First-principles data

formula & space group & case & theory & remark & result & measured \\
\hline
F1 Li5 Mg3 Mo1 O8 & P31m, trigonal & - & DFT-r2SCAN & - & density 3.59 g/cc; energy relative to competing phases 35 meV per atom; cohesive energy per atom 4.93 eV/atom & - \\
As2 P3 Y1 & P2$_{1}$/m, monoclinic & - & DFT-HSE06 & - & calculated direct band gap 1.02 eV & - \\
Sb2 Se2 Te1 & P2$_{1}$/m, monoclinic & - & r2SCAN+rVV10 & - & formation energy from the elements -0.22 eV/atom & - \\
Li2BeGeO4 & I-42m & - & DFT-r2SCAN & - & calculated electronic band gap 4.66 eV & - \\
C1 N2 Na2 & C2/m, monoclinic & - & DFT-r2SCAN & - & shear modulus G 24 GPa; Young's modulus of elasticity 61 GPa & - \\
Cu1 Mn1 P1 & P4/nmm, tetragonal & - & HSE06+D3 & - & largest site-resolved magnetic moment 4.04 Bohr magnetons; magnetisation μ$_{0M}$ 0.00 T; energy of the lowest non-ferromagnetic order relative to the ferromagnetic state -257 meV per magnetic atom & - \\
Ni12Si5 & I4/m & - & the learned potential PET-OMATPES, at its own relaxed structure and not DFT's & - & volume per atom (ML potential) 10.99 Å³/atom; MLIP formation energy -0.476 eV/atom; machine-learning force field (MLFF) energy above rival phases 7 meV per atom & - \\
As8 K5 Na3 Pt4 & Amm2, orthorhombic & - & r2SCAN+rVV10 & - & density 6.24 g/cc; energy relative to competing phases 56 meV per atom; cohesive energy per atom 3.40 eV/atom; electronic DOS g(E$_{F}$) 0.14 per eV per atom & - \\
Cs3GaCl6 & C2221 & - & r2SCAN+rVV10 & - & density 3.50 g/cc; energy relative to competing phases 80 meV per atom; cohesive energy per atom 3.29 eV/atom & - \\
In1 Li1 P2 Se6 & C2, monoclinic & - & vdW-DF-cx & - & volume per atom 23.9 Å³/atom & - \\
Co1 In1 Th1 & Pnma, orthorhombic & spin-restricted & DFT-r2SCAN & - & density 10.68 g/cc; cohesive energy per atom 4.62 eV/atom; electronic DOS g(E$_{F}$) 0.702 per eV per atom & - \\
Rh3CdInPb & P3m1 & - & DFT-r2SCAN & - & volume per atom 17.0 Å³/atom & - \\
B1 F1 Ni2 O3 & Pna2$_{1}$, orthorhombic & - & a study of an altermagnet's splitting in HSE06 (with r2SCAN+U's k-mesh correction) & from a coarse k-mesh & HSE06-calculated average altermagnetic (AM) splitting of opposite-spin bands 0.009 eV & - \\
Ag3 La3 Sb4 & I$\bar{4}$3d, cubic & - & DFT-r2SCAN & - & calculated electronic band gap 0.68 eV & - \\
O2 Rb1 Sc1 & R$\bar{3}$m, rhombohedral & - & DFT-r2SCAN & - & net spin moment 0.00 μ_B/atom & - \\
Ag1 Bi1 P2 Se6 & R$\bar{3}$, rhombohedral & - & r2SCAN+D4 & - & density 5.46 g/cc; energy relative to competing phases -18 meV per atom & - \\
BiTeCl & P63mc & - & r2SCAN+D4 & - & formation energy from the elements -0.71 eV/atom & formation enthalpy = -165.2 kJ/mol (298 K, from decomposition vapour pressure data) \\
FeVO4 & I41md & transition: Néel & PBE+U linear response, Monte Carlo & - & Néel temperature from linear-response theory 144 K & FeVO4 (P-1): Néel temperature = 22 K (Mössbauer) \\
Mn3 O8 Rb1 Ti1 & Cm, monoclinic & - & DFT-r2SCAN & - & calculated electronic band gap 0.17 eV & - \\
Ag1 Mo1 Na1 O4 & C2/c, monoclinic & - & DFT-r2SCAN & - & calculated electronic band gap 2.92 eV & - \\
Cd1 Cs1 Sb1 Te3 & Cmcm, orthorhombic & - & r2SCAN+rVV10 & - & net spin moment 0.00 μ_B/atom & - \\
Co6 P3 Sc1 Si1 & P$\bar{6}$m2, hexagonal & - & DFT-r2SCAN & - & bulk modulus B 207 GPa & - \\
O4 Sr2 Ta1 & I4/mmm, tetragonal & - & DFT-r2SCAN & - & formation energy from the elements -3.06 eV/atom & - \\
B2 O5 Th1 & P2$_{1}$/m, monoclinic & - & DFT-r2SCAN & - & volume per atom 12.2 Å³/atom & B2 O5 Th1 (C2/c): volume = 12.59 Å³/atom (diffraction) \\
P2 Sn1 Zn1 & R3m, rhombohedral & - & DFT-HSE06 & - & calculated electronic band gap 0.51 eV & P2 Sn1 Zn1 (I-42d): band gap = 1.45 eV (298 K) \\
CsOs2O6 & Fd-3m & - & DFT-PBE & - & formation energy from the elements -1.24 eV/atom & - \\
O4 Rb2 U1 & I4/mmm, tetragonal & - & r2SCAN+U & - & volume per atom 19.0 Å³/atom & - \\
Na9Sm6NbO16 & P2 & - & DFT-HSE06 & - & volume per atom 14.1 Å³/atom & - \\
Br1 Eu2 P1 & R$\bar{3}$m, rhombohedral & - & DFT-r2SCAN & - & shear modulus G 24.9 GPa; Young's modulus of elasticity 60 GPa & - \\
Cd1 Se4 Tl2 & I$\bar{4}$, tetragonal & - & r2SCAN+rVV10 & the crystal is unstable & negative of the reaction energy for O$_{2}$ uptake 3.13 eV per molecule & - \\
Na5LiBi3 & Ama2 & - & DFT-r2SCAN & - & formation energy from the elements -0.48 eV/atom & - \\
Co1 Ga8 Lu2 & P4/mmm, tetragonal & - & DFT-r2SCAN & - & formation energy from the elements -0.46 eV/atom & - \\